Simulation summary

## CsRbH4As2 in Pm, no. 6
DFT (r2SCAN) results
volume: 26.7 Å³ per atom

## Sr2Sc3InO8 in Cm, no. 8, biaxially strained by +1.5% in the (100) plane
hybrid DFT (HSE06) results
volume: 13.0 Å³ per atom

## NbRu2Ti in Fm-3m, no. 225
PET-MAD-S 1.6 (machine-learned potential) results
volume: 15.4 Å³ per atom

## stannite Ag2ZnSnTe4
DFT (PBEsol) results
volume: 31.2 Å³ per atom

## LuNi2Si2 in I4/mmm, no. 139, -1% [100] uniaxial strain
PET-OMat-S (machine-learned potential) results
volume: 14.4 Å³ per atom

## Zr2NbCo2 in Immm, +2.4% biaxial strain in the (001) plane
MACE-MPA-0 (machine-learned potential) results
volume: 17.4 Å³ per atom

## ZnAu2Al in P6_3/mmc, no. 194
HISS+SOC results
volume: 16.9 Å³ per atom

## LaGaSi in C2/m
DFT (r2SCAN) results
volume: 22.4 Å³ per atom

## LuScZnIn in I4/mmm, no. 139, biaxially strained by -3% in the (110) plane
hybrid DFT (HSE06) results
volume: 21.4 Å³ per atom

## Ga2AlBP4 in P3m1, no. 156
DFT (LDA) results
volume: 17.7 Å³ per atom

## Li6PO5Br in F-43m, no. 216
r²SCAN+D4 results
volume: 10.8 Å³ per atom

## PtCu3 in Pm-3m, no. 221, under 3 GPa pressure
PET-OMAD-S (machine-learned potential) results
volume: 12.1 Å³ per atom

## K4HClBr2 in P2/m, no. 10
r²SCAN+D4 results
volume: 31.7 Å³ per atom

## orthorhombic zinc germanium nitride, biaxially strained by +0.75% in the (001) plane
DFT (r2SCAN) results
volume: 11.5 Å³ per atom
lab value: unstrained ZnGeN2 (Pna21): volume 11.40 Å³/atom (diffraction)

## GeSiC2 in R3m, at 10 GPa
PET-OMAD-S+D3(BJ) (machine-learned potential) results
volume: 10.7 Å³ per atom

## hafnon (hafnium silicate), biaxially strained by +3% in the (001) plane
DFT (PBEsol) results
volume: 11.2 Å³ per atom
lab value: unstrained HfSiO4 (I41/amd): volume 10.73 Å³/atom (diffraction)

## ScAgCuIn in F-43m, no. 216, biaxially strained by -2% in the (001) plane
DFT (PBEsol) results
volume: 17.1 Å³ per atom

## Sc2GeTe4 in R-3m
HSE06+D3(BJ) results
volume: 28.3 Å³ per atom

## indium germanate in C2/m, no. 12, under 12 GPa pressure
hybrid DFT (HSE06) results
volume: 12.0 Å³ per atom
lab value: In2Ge2O7 (C2/m) at ambient pressure: volume 12.73 Å³/atom (300 K, diffraction)

## SrAlInSnO6 in R3
DFT (LDA) results
volume: 13.9 Å³ per atom

## BaAg3Ga in I4mm, no. 107
PBEsol+U results
volume: 23.1 Å³ per atom

## Ca2Pt2Ga in C2/m, no. 12
r²SCAN+SOC results
volume: 21.1 Å³ per atom

## ordered Hg0.5Zn0.5Se in Cm, no. 8
r²SCAN+SOC results
volume: 25.7 Å³ per atom

## K2NiF4-type dicalcium silicate in I4/mmm, no. 139
rigid-ion Morse (force field) results
volume: 11.0 Å³ per atom
lab value: Ca2SiO4 (P21/c): volume 14.02 Å³/atom (298 K, diffraction)

## niobium, biaxially strained by +1% in the (001) plane
SevenNet-0 (machine-learned potential) results
volume: 18.4 Å³ per atom
lab value: unstrained Nb (Im-3m): volume 18.07 Å³/atom (diffraction)

## ordered In0.5Ga0.5N in P-4m2, no. 115
DFT (r2SCAN) results
volume: 13.4 Å³ per atom

## Sc6Ni2PdZn3 in Cmmm, no. 65
DFT (r2SCAN) results
volume: 17.4 Å³ per atom

## MgCdSSe in P3m1, no. 156, under 2 GPa pressure
DFT (r2SCAN) results
volume: 24.9 Å³ per atom

## molybdenum diarsenide in C2/m, no. 12, under 20 GPa pressure
optPBE-vdW results
volume: 15.6 Å³ per atom
lab value: MoAs2 (C2) at ambient pressure: volume 16.77 Å³/atom (diffraction)

## TaPt2Ag in P4/mmm, no. 123
mBEEF results
volume: 15.9 Å³ per atom

## SnSi3Ge3C in Cm, no. 8
BEEF-vdW results
volume: 20.3 Å³ per atom

## Ta2WSiC4 in P3m1, -0.8% biaxial strain in the (0001) plane
DFT (PBEsol) results
volume: 12.6 Å³ per atom